Computed values

rev-vdW-DF2 run on FeBN2 (space group P-3m1) finished: formation energy = -0.47 eV/atom
PBE+U run on iron osmium oxide (FeOsO4) (space group C2/m) finished: formation energy = -1.53 eV/atom
GGA-PBEsol run on zirconium platinum germanide (ZrPtGe) (space group F-43m) finished: formation energy = -1.03 eV/atom
PBE+D3(BJ) run on orthorhombic SiS2 finished: formation energy = -0.74 eV/atom [experiment: formation enthalpy = -250.6 kJ/mol, or -0.8658 eV/atom (298 K)]
GGA-PBEsol run on scandium lead bismuth oxide (ScPb2BiO6) (space group P4/mmm) finished: formation energy = -1.57 eV/atom
DFT-LDA run on Ge2SiC3 (space group P3m1) finished: formation energy = 0.28 eV/atom
WC run on calcium strontium sulfide (Ca3SrS) (space group Pm-3m) (remark: doubtful: it includes the strain energy of another functional's geometry) finished: formation energy = -0.72 eV/atom
MACE-MPA-0 (machine-learned potential) run on Cr3MoAs4 (space group P2/m) (remark: doubtful: it relaxed to a cell whose proportions differ from the given one's by over 8%) finished: formation energy = -0.14 eV/atom
DFT-LDA run on Ga6Te2Se3S (space group Cm) (remark: doubtful: it includes the strain energy of another functional's geometry) finished: formation energy = -0.47 eV/atom
MACE-MPA-0 (machine-learned potential) run on GeHfCSn (space group P3m1) (remark: doubtful: it includes the strain energy of another functional's geometry) finished: formation energy = 0.32 eV/atom
PBE+D3(BJ) run on silver aluminum sulfide (AgAlS2) (space group P3m1) finished: formation energy = -0.84 eV/atom
GGA-PBEsol run on MnCo7 (space group P4/mmm) finished: formation energy = 0.06 eV/atom
rVV10 run on Ge2SbInTe5 (space group P3m1), P3m1-ordered, unlike-pair fraction 10% finished: formation energy = -0.14 eV/atom
MACE-MPA-0 (machine-learned potential) run on tetragonal CaTiO3 perovskite finished: formation energy = -3.28 eV/atom [experiment: CaTiO3 (Pnma): formation enthalpy = -1661 kJ/mol (298 K, Kubaschewski's thermochemical tables)]
GGA-PBE run on ordered Ge0.7Sn0.3 (space group Imm2) (remark: doubtful: it includes the strain energy of another functional's geometry) finished: formation energy = 0.04 eV/atom
DFT-LDA run on scandium iron selenide (Sc2FeSe4) (space group Fd-3m) (remark: doubtful: it includes the strain energy of another functional's geometry) finished: formation energy = -1.19 eV/atom